First-principles data

HSE06 hybrid DFT gives monoclinic C$_{8}$H$_{17}$N$_{3}$O$_{5}$ (space group P2$_{1}$, #4) a computed lowest direct bandgap of 6.50 eV and a computed band gap with SOC of 6.41 eV.
HSE06 hybrid DFT predicts that trigonal Sn$_{3}$As$_{2}$S$_{6}$ (space group P-3, #147) has a computed lowest direct bandgap of 1.32 eV, a computed band gap with SOC of 0.76 eV and a computed lowest direct energy gap with spin–orbit effects of 1.27 eV.
r2SCAN meta-GGA predicts that Rh3TlSnS2 (space group R-3m) has a computed lowest direct bandgap of 0.32 eV and a computed band gap with SOC of 0.06 eV.
r²SCAN+rVV10 gives rhombohedral LaCuTeS (space group R-3m, #166) a computed lowest direct bandgap of 0.96 eV and a computed band gap with SOC of 0.84 eV.
HSE06 hybrid DFT gives scheelite lanthanum niobate a computed lowest direct bandgap of 5.85 eV and a computed band gap with SOC of 5.77 eV. When LaNbO4 (C2/c) is measured, the optical gap is 4.35 eV (from a fit that allows for excitons, at an unstated temperature, by diffuse reflectance, on a powder). When LaNbO4 (monoclinic fergusonite, C2/c) is measured, the band gap is 4.35 eV (powder, UV-vis diffuse reflectance).
r²SCAN+U predicts that Fe2As2O7·2H2O (space group P21/c) has a computed lowest direct bandgap of 1.89 eV.
HSE06 hybrid DFT gives double perovskite Mn$_{2}$CrSbO$_{6}$ a computed lowest direct bandgap of 3.65 eV and a computed band gap with SOC of 3.54 eV.
HSE06 hybrid DFT predicts that orthorhombic C$_{5}$H$_{11}$NO$_{2}$ (space group Pnma, #62) has a computed lowest direct bandgap of 6.68 eV and a computed band gap with SOC of 6.68 eV.
HSE06 hybrid DFT gives trigonal CdInPuCl$_{6}$ (space group P-31c, #163) a computed lowest direct bandgap of 3.10 eV.
HSE06 hybrid DFT gives tetragonal BaAg$_{2}$S$_{2}$ (space group I4/mmm, #139) a computed lowest direct bandgap of 2.02 eV and a computed band gap with SOC of 1.91 eV.
HSE06 hybrid DFT predicts that tetragonal Rb$_{2}$BaSnTe$_{4}$ (space group I-42m, #121) has a computed lowest direct bandgap of 1.77 eV, a computed band gap with SOC of 1.56 eV and a computed lowest direct energy gap with spin–orbit effects of 1.70 eV.
HSE06 hybrid DFT predicts that cubic Ra$_{2}$CaReO$_{6}$ (space group Fm-3m, #225) has a computed lowest direct bandgap of 1.22 eV.
HSE06 hybrid DFT gives ahlfeldite (NiSeO$_{3}$·2H$_{2}$O) a computed lowest direct bandgap of 5.52 eV.
HSE06 hybrid DFT gives monoclinic Ca$_{3}$Cu$_{2}$Ni(PO$_{4}$)$_{4}$ (space group P2$_{1}$, #4) a computed lowest direct bandgap of 3.88 eV.
HSE06 hybrid DFT gives Eu6Mg7H26 (space group C2/m) a computed lowest direct bandgap of 2.08 eV.
HSE06 hybrid DFT predicts that trigonal Eu$_{2}$(CN$_{2}$)F$_{2}$ (space group P-3m1, #164) has a computed lowest direct bandgap of 2.18 eV.
HSE06 hybrid DFT predicts that rhombohedral Bi$_{2}$Se$_{2}$S (space group R-3m, #166) has a computed lowest direct bandgap of 0.81 eV, a computed band gap with SOC of 0.13 eV and a computed lowest direct energy gap with spin–orbit effects of 0.13 eV.
HSE06 hybrid DFT predicts that Pb5Cu(SeO3)4Cl4 (space group C2/c) has a computed lowest direct bandgap of 3.29 eV and a computed band gap with SOC of 3.28 eV.
HSE06 hybrid DFT predicts that spinel MgRh$_{2}$O$_{4}$ has a computed lowest direct bandgap of 3.10 eV and a computed band gap with SOC of 3.10 eV.
HSE06 hybrid DFT gives monoclinic CmIBr$_{2}$ (space group C2/m, #12) a computed lowest direct bandgap of 4.50 eV and a computed band gap with SOC of 3.75 eV.
HSE06 hybrid DFT gives monoclinic potassium dithioferrate (space group C2/c, #15) a computed lowest direct bandgap of 2.63 eV.
HSE06 hybrid DFT gives Gd3Ga5O12 (space group Ia-3d) a computed lowest direct bandgap of 5.17 eV. As measured, it has a band gap of 5.7 eV (garnet, 298 K).
HSE06 hybrid DFT predicts that monoclinic C$_{12}$H$_{8}$CoN$_{4}$ (space group C2/c, #15) has a computed lowest direct bandgap of 3.74 eV.
HSE06 hybrid DFT gives tetragonal AcMnO$_{4}$ (space group I4$_{1}$/amd, #141) a computed lowest direct bandgap of 3.13 eV and a computed band gap with SOC of 2.99 eV.